{"compound": "LuMn2O5(OH)", "space_group": "Cm", "system": "pH: 14", "method": "a Pourbaix diagram (r2SCAN, with tabulated energies of ions and oxides)", "largest driving force to decompose in water at pH 14 from 0.6 to 1.5 V [eV per atom]": 0.12, "largest share of its atoms other than O and H that dissolve or leave as gas at pH 14 from 0.6 to 1.5 V [%]": 67, "volume of the solids with oxygen that it turns into where it is least stable at pH 14 from 0.6 to 1.5 V, over its own": 0.7}